Within M06-SX, Be<sub>2</sub>CdZn<sub>2</sub>S<sub>5</sub> (No. 160) (ε<sub>biax</sub> = +2% in the (11-20) plane) is found to have a calculated electronic band gap of 3.1 eV.
Mg<sub>4</sub>Te<sub>5</sub>O<sub>3</sub> (No. 146) was studied in B1WC, where its calculated electronic band gap equals 0.9 eV.
Within GLLB-SC, YTlS<sub>2</sub> (No. 166) is found to have a calculated electronic band gap of 2.8 eV.
Within HSE06, CdTe (ε<sub>biax</sub> = +1% in the (110) plane) is found to have a calculated electronic band gap of 1.4 eV. When unstrained CdTe (cubic, F-43m) is measured, the band gap is 1.45 eV.
LuCuO<sub>2</sub> (No. 194) was studied in PBEsol+D3(BJ), where its calculated electronic band gap equals 2.4 eV.
Within HSE06, Li3AgSi2O6 (P21) is found to have a calculated electronic band gap of 3.8 eV.
SrO<sub>4</sub>Br<sub>2</sub> (No. 68) was studied in r2SCAN+D3(BJ), where its calculated electronic band gap equals 2.0 eV.
wurtzite-derived Zn<sub>2</sub>PN<sub>3</sub> (ε<sub>biax</sub> = -2% in the (010) plane) was studied in r2SCAN, where its calculated electronic band gap equals 3.3 eV. When Zn2PN3 (Cmc21) is measured, the optical gap is 3.7 eV (at an unstated temperature, by diffuse reflectance spectroscopy, on a powder).
MgZn3Te4 (P-42m) (on the lattice of MnZn3Te4) was studied in HISS, where its calculated electronic band gap equals 2.7 eV. When unstrained MgZn3Te4 (alloy, F-43m) is measured, the band gap is 2.4 eV (UV-vis-NIR transmittance).
Within HSE06, NaAgHgGeSSe<sub>3</sub> (No. 1) (ε<sub>biax</sub> = +2% in the (010) plane) is found to have a calculated electronic band gap of 1.1 eV.
HfPd<sub>2</sub>Au (No. 69) was studied in PBEsol, where its calculated electronic band gap equals 0.0 eV.
NaCaLaF<sub>6</sub> (No. 143) (ε<sub>biax</sub> = -2% in the (0001) plane) was studied in r2SCAN+SOC, where its calculated electronic band gap equals 7.5 eV.